Calculated properties

1. CuInSe2 in P-4m2, +3% biaxial strain in the (001) plane: r²SCAN strain normal to the (001) plane -3.966 %
2. zinc-blende ZnSe: GGA-PBEsol volume 22 Å³ per atom [experimental value: volume 22.76 Å³/atom (diffraction)]
3. ScAgSe2 in C2/m: r²SCAN density 5.914 g/cm³, mean distance to the nearest neighbour 2.761 Å, lattice constant a 6.754 Å, lattice constant b 3.899 Å, lattice constant c 6.627 Å, β of the conventional cell 90.11 ° [experimental value: ScAgSe2 (orthorhombic, AgErSe2 type, P212121): density 5.33 g/cm³ (X-ray density)]
4. MoW5 in C2/m: HSEsol theoretical band gap 0.0 eV
5. PtAg5 in P-62m: PET-MAD-S 1.6 (machine-learned potential) lowest optical phonon at the zone centre (negative if imaginary) 66.80 cm⁻¹
6. TlScF6 in R-3, at 10 GPa: HSE volume 13 Å³ per atom
7. Co2AlGe2 in P-3m1, under biaxial strain of -2% in the (0001) plane: LDA density of states within about 0.2 eV of the Fermi level 0.340 states/eV per atom, energy relative to the unstrained cell 9.250 meV/atom, mean in-plane stress, positive in tension -5.766 GPa
8. CuAg2O in C2/m: r²SCAN formation energy -0.2 eV per atom
9. AgCu2PS4 in Pmn2_1, +2.4% uniaxial strain parallel to [010]: r²SCAN (remark: without LO-TO splitting) highest zone-center phonon frequency 498 cm⁻¹
10. Ti3HfIn2 in P4/mmm: r²SCAN resistivity at 300 K 29 μΩ cm
11. LiBaBi in P4/nmm: SevenNet-l3i5 (machine-learned potential) elastic constant C44 12.18 GPa, Poisson's ratio (Hill average) 0.332, longitudinal speed of sound in a polycrystal 2.689 km/s, transverse speed of sound in a polycrystal 1.349 km/s, elastic Debye temperature 139.5 K
12. MoCd4 in Im-3m: r²SCAN net magnetic moment 0.7 μB per atom
13. NiAuBi3 in P2_1/m: HSE (remark: without LO-TO splitting) highest zone-center phonon frequency 203 cm⁻¹
14. HfSc3In4 in I4/mmm: GGA-PBEsol elastic constant C33 113.9 GPa, elastic constant C44 66.28 GPa, Poisson's ratio (Hill average) 0.283, longitudinal speed of sound in a polycrystal 4.295 km/s, transverse speed of sound in a polycrystal 2.364 km/s, elastic Debye temperature 282.9 K
15. GaAl4Sb2As3 in R3m: HSE theoretical band gap 0.7 eV
16. NbPt2 in Immm: BLYP theoretical band gap 0.0 eV